Cs3BP2 (C2/c): theory against experiment

Volume. Calculations give 37.31 Å³/atom with DFT-r2SCAN, 38.27 Å³/atom with PET-OMat-S (machine-learned potential), 38.02 Å³/atom with DFT-PBE, 36.02 Å³/atom with r²SCAN+rVV10, 34.53 Å³/atom with HSE06+D3, 35.28 Å³/atom with DFT-PBEsol and 35.52 Å³/atom with HSEsol. Experiment gives 36.78 Å³/atom (diffraction).